potassium ferrate(V) (K3FeO4) [Pnma] / r2SCAN+U / volume: 17.3 Å³ per atom [experiment: volume 17.15 Å³/atom (diffraction)]
K2SiSe3 [C2/m] / r²SCAN / volume: 31.2 Å³ per atom
NdMnGe [Pnma] / r²SCAN / volume: 21.6 Å³ per atom
BaBiF6 [Cmme] / r²SCAN / volume: 16.1 Å³ per atom
NaFe(CN)3 [R-3m] / PBE / volume: 15.4 Å³ per atom
Be6Nb2VN9 [P1] / r²SCAN / volume: 9.3 Å³ per atom
NaSnS2 [R-3m] / r2SCAN+rVV10 / volume: 21.6 Å³ per atom
AcB6 [Pm-3m] / r²SCAN / volume: 10.6 Å³ per atom
ReMnAl2 [P4mm] / r²SCAN / volume: 13.6 Å³ per atom
orthorhombic iron disilicide / r²SCAN / volume: 12.2 Å³ per atom [experiment: volume 12.54 Å³/atom (diffraction)]
Fe2Co4NiGa3 [R-3m] / PBEsol / volume: 11.3 Å³ per atom
RbAgSe [P63/mmc] / r²SCAN / volume: 29.7 Å³ per atom
USbAs [P4/nmm] / r²SCAN / volume: 24.9 Å³ per atom [experiment: volume 24.32 Å³/atom (diffraction)]
akimotoite (MgSiO3) [R-3] / r²SCAN / volume: 8.8 Å³ per atom [experiment: volume 8.75 Å³/atom (diffraction)]
sodium tetrathiosilicate (Na4SiS4) [P-421c] / r²SCAN / volume: 22.1 Å³ per atom
BiIrS [P213] / r2SCAN+D4 / volume: 19.5 Å³ per atom